Computed values

- HfZrS₃Te [Cm, #8], (100)-plane biaxial strain: +0.75%: rVV10 volume 25.8 Å³ per atom
- NbAl [Cmmm, #65]: r2SCAN+rVV10 volume 16.6 Å³ per atom
- HfZr3P2 [I4mm]: BLYP volume 19.2 Å³ per atom
- TiCrC [P4/nmm, #129]: MACE-MPA-0 (machine-learned potential) volume 10.9 Å³ per atom
- Ti₆Nb₂VZn₃ [Cmmm, #65], (001)-plane biaxial strain: -1.2%: HISS volume 16.1 Å³ per atom
- TaNbGe [Fmmm]: SevenNet-0 (machine-learned potential) volume 17.3 Å³ per atom
- MgRhCuSn [F-43m, #216]: r²SCAN volume 15.7 Å³ per atom
- TaCr₇ [I4/mmm, #139]: HSE volume 12.0 Å³ per atom
- In₂SnF₄ [I4/mmm, #139]: DFT-LDA volume 17.0 Å³ per atom
- Na2ScPS4 [P2/m]: r²SCAN volume 19.4 Å³ per atom
- Pb₂Hg₂Se₃Te [R3m, #160]: SOGGA volume 34.3 Å³ per atom
- VNi₂Si₂ [I4/mmm, #139]: PET-OMat-S (machine-learned potential) volume 12.4 Å³ per atom
- Ga₄As₃Bi [P-43m, #215]: r2SCAN0 volume 24.3 Å³ per atom
- Ca₃Zn₂Ga [P4/mmm, #123]: GGA-PBEsol volume 23.6 Å³ per atom
- Ti₃W₂Al [P4/mmm, #123]: EAM (force field) (remark: doubtful: it relaxed to a cell whose proportions differ from the given one's by over 8%) volume 17.0 Å³ per atom
- alpha-Ga4GeO8 [C2/m]: SevenNet-l3i5 (machine-learned potential) volume 11.3 Å³ per atom [expt.: volume 10.84 Å³/atom (diffraction)]